{"formula": "Ba3O", "sg": "Cmme", "case": "(110) surface, 12.0 Å film", "xc": "HSE06", "density of states within about 0.2 eV of the Fermi energy [states/eV per atom]": 0.848}
{"formula": "ordered Mg0.5Zn0.5O", "sg": "#51", "case": "(100) face, 6.4 Å film", "xc": "HSE12", "computed smallest valence-to-conduction band gap at the same k-point [eV]": 4.380, "expt.": "Mg0.5Zn0.5O (alloy, P63mc): band gap = 4.5 eV (film)"}
{"formula": "Y4Ir7Ge6", "sg": "#229", "case": "neutral Vac_Ge defect, 34-atom cell", "xc": "r²SCAN", "density of states within about 0.4 eV of the Fermi energy [states/eV per atom]": 0.442}
{"formula": "WMoRhAl5", "sg": "#123", "case": "Cd_Al defect (next to 6 Al, 2 Mo, 2 Rh and 2 W), 1 in 20", "xc": "r²SCAN", "density of states within about 0.4 eV of the Fermi energy [states/eV per atom]": 0.616}
{"formula": "Cu2Cr3AsS8", "sg": "R-3m", "case": "neutral As-on-Cr antisite, 28-atom cell", "xc": "PBEsol", "density of states within about 0.4 eV of the Fermi energy [states/eV per atom]": 0.318, "near-EF spin polarization [%]": 48.74, "total magnetization of the cell [μB]": 11.6, "maximum site-projected spin moment [μB]": 2.472}
{"formula": "HgZn7S4Te4", "sg": "#156", "case": "P_Te defect (site 4 of 4), 1 in 12", "xc": "r²SCAN", "remark": "doubtful", "total magnetization of the cell [μB]": 0.311, "maximum site-projected spin moment [μB]": 0.055}
{"formula": "ordered Hf1.5Zr0.5Rh", "sg": "#123", "xc": "r2SCAN+SOC", "density of states within about 0.4 eV of the Fermi energy [states/eV per atom]": 0.799}
{"formula": "TiNb2Mo5", "sg": "#139", "case": "Hf_Ti defect, 1 in 4", "xc": "HSE06", "density of states within about 0.4 eV of the Fermi energy [states/eV per atom]": 0.644}
{"formula": "Pt2Ni8Ga", "sg": "#12", "case": "(110) face, 10.4 Å film", "xc": "HISS", "net magnetic moment μ [μ_B/atom]": 0.70}
{"formula": "TlHgInBr5Cl", "sg": "#1", "xc": "LDA", "remark": "doubtful: it relaxed to a cell whose proportions differ from the given one's by over 8%", "average volume per atom [A^3/atom]": 30.3}
{"formula": "SrNiAl2", "sg": "#160", "case": "(11-20) face, 10.5 Å film", "xc": "r2SCAN+rVV10", "remark": "doubtful", "density of states within about 0.2 eV of the Fermi energy [states/eV per atom]": 0.556}
{"formula": "Mg4Sc3Ag", "sg": "P4/mmm", "case": "(110) surface, 4.9 Å film", "xc": "r2SCAN+SOC", "work function φ [eV]": 3.68}
{"formula": "Bi3SbS6", "sg": "Cmc21", "xc": "r2SCAN+D3(BJ)", "computed smallest valence-to-conduction band gap at the same k-point [eV]": 1.706}
{"formula": "Sn2NiF6", "case": "Pt_Ni defect in a sheet, 1 in 4", "xc": "r²SCAN", "computed largest energy gap near the Fermi level [eV]": 2.279, "computed E_gap (HOMO-LUMO) [eV]": 2.279}
{"formula": "Y3Pt2Ga4", "sg": "#12", "case": "(110) face, 7.9 Å film", "xc": "PET-OMat-S (machine-learned potential)", "surface energy per unit area [J m⁻²]": 1.10}
{"formula": "MnNi5", "case": "(10-10)-oriented slab, about 7 Å thick ({11-20} on the underlying hexagonal axes), with Pd for the outermost Ni", "xc": "PBEsol", "mean nearest-neighbour (NN) spacing [Å]": 2.440, "vertical distance between the top and bottom atoms [Å]": 6.731, "distance from a substituted site to the nearest host atom in the film [Å]": 2.493}
{"formula": "Si3CSn2", "sg": "Cm", "case": "(010) surface, 5.8 Å film", "xc": "MS1", "work function φ [eV]": 4.87}
{"formula": "Ca3InO", "sg": "#221", "xc": "N12", "density of states within about 0.4 eV of the Fermi energy [states/eV per atom]": 0.529}
{"formula": "Cr2AgS4", "sg": "#12", "xc": "PBEsol+DMFT", "largest persistent d-electron local moment in the paramagnet [μB]": 2.782, "maximum equal-time d-shell moment [μB]": 3.097}
{"formula": "TiTa2Mo", "sg": "#71", "xc": "PBEsol", "remark": "without LO-TO splitting", "highest phonon wavenumber at q = 0 (without LO–TO splitting) [1/cm]": 229}
{"formula": "sulphur trioxide (SO3)", "sg": "#14", "case": "Sb_S defect, 12.5% Sb", "xc": "HSE06+D3", "remark": "doubtful", "computed largest energy gap near the Fermi level [eV]": 2.372}
{"formula": "RbTlI2", "sg": "R-3m", "case": "Pb substituting for Tl, 1 in 7", "xc": "mBEEF", "total magnetization of the cell [μB]": 0.994, "maximum site-projected spin moment [μB]": 0.304}
{"formula": "SrCu2SiS4", "sg": "#121", "case": "(100) face, 6.1 Å film", "xc": "r²SCAN", "electron affinity [eV]": 3.32}
{"formula": "Mg4SnSeS2Te2", "sg": "#6", "xc": "PBEsol", "absorption edge at α = 10 μm⁻¹ [eV]": 1.879, "589 nm reflectivity [%]": 39.44, "index of refraction n for 589 nm light": 4.159, "k at 589 nm": 0.924, "index of refraction n for 193 nm light": 1.603, "k at 193 nm": 2.492}
{"formula": "stannite Cu2HgSnSe4", "sg": "I-42m", "case": "Pt substituting for Sn, 1 in 4", "xc": "HSE06", "computed E_gap (HOMO-LUMO) [eV]": 0.000}
{"formula": "Rh4CuAl5", "sg": "#123", "xc": "r²SCAN", "density of states within about 0.2 eV of the Fermi energy [states/eV per atom]": 0.226}
{"formula": "AuCu2Sn", "sg": "#38", "case": "Li_Cu defect (site 2 of 3), 12.5% Li", "xc": "PBEsol", "density of states within about 0.4 eV of the Fermi energy [states/eV per atom]": 0.284}
{"formula": "La4Pt3Zn", "sg": "#25", "case": "neutral Vac_Pt defect (site 3 of 3), 32-atom cell, from the pure elements", "xc": "r2SCAN+SOC", "remark": "doubtful: it includes the strain energy of another functional's geometry", "defect formation enthalpy ΔHf [eV]": 2.83}
{"formula": "Ag2HgGeSe3Te", "sg": "#8", "xc": "HSE06", "computed smallest valence-to-conduction band gap at the same k-point [eV]": 0.379}
{"formula": "RbNaLiAsCl6", "sg": "#146", "xc": "r²SCAN", "remark": "doubtful", "hole effective mass mh* harmonically averaged over directions [mₑ]": 5.319}
{"formula": "GaAlPSb", "sg": "P3m1", "case": "neutral Al vacancy (next to 1 P and 3 Sb), 48-atom cell", "xc": "PBEsol", "remark": "doubtful", "total magnetization of the cell [μB]": 0.273, "maximum site-projected spin moment [μB]": 0.015}
{"formula": "Nb2Ni3Si", "sg": "#166", "xc": "r²SCAN", "a [Å]": 4.804, "c-axis lattice parameter [Å]": 11.54}